At the PBEsol level, ordered AlP0.75As0.25 (space group Amm2, orthorhombic) (uniaxial strain ∥ [010]: +2.4%, transverse dimensions constant) shows a lowest ω_opt(Γ) (< 0 if imaginary) of 85.80 cm^-1.
According to PBEsol, an isolated sheet of lead sulfide (PbS) has a calculated VBM–CBM gap of 1.54 eV.
According to GW (G0W0 from PBEsol), ordered GeS0.25Se0.75 (space group Pm, monoclinic) has a calculated VBM–CBM gap of 1.03 eV. When GeS0.25Se0.75 (alloy, Pnma) is measured, the band gap is 1.27 eV (nanostructure, diffuse reflectance).
At the HSE06@PBE level, ferroelectric LiNbO3 (space group R3c, rhombohedral) ((10-10) biaxial strain, ε = +0.8%) shows a calculated VBM–CBM gap of 5.40 eV. When unstrained LiNbO3 (R3c) is measured, the band gap is 4.19 eV (ultraviolet reflectivity).
According to PET-OMat-S (machine-learned potential), B1 LuN has a mean atomic volume of 13.4 A^3/atom. Experiment gives LuN (Fm-3m) a volume of 13.53 Å³/atom (diffraction).
At the LDA level, α-GeTe (space group R3m, rhombohedral) shows a calculated VBM–CBM gap of 0.34 eV. Experiment gives it a band gap of 0.6 eV (distorted rock salt).
At the r2SCAN+D3(BJ) level, beta-GaSe shows a formation enthalpy of -0.69 eV atom⁻¹. When GaSe (phase not stated) is measured, the formation enthalpy is -38.5 kcal/mol, or -0.835 eV/atom (298 K).
According to PET-OMat-S (machine-learned potential), Y2ScNb intermetallic (space group Pmm2, orthorhombic) has a mean atomic volume of 25.8 A^3/atom.
At the LDA level, As2O5Si (space group Cmc2_1, orthorhombic) shows a calculated VBM–CBM gap of 2.44 eV.
At the SevenNet-0 (machine-learned potential) level, tin carbide (Sn15C) (space group Amm2, orthorhombic) shows a formation enthalpy of 0.22 eV atom⁻¹.
According to PBEsol, Nb7Co6 intermetallic (space group R-3m, rhombohedral) ((0001) biaxial strain, ε = +1.5%) has an electronic DOS in a window of about ±0.4 eV centered on the Fermi energy of 1.127 states/eV per atom.
At the PET-OMAD-S (machine-learned potential) level, In6P2As3Sb (space group Cm) shows a Debye temperature from elastic constants of 234.7 K.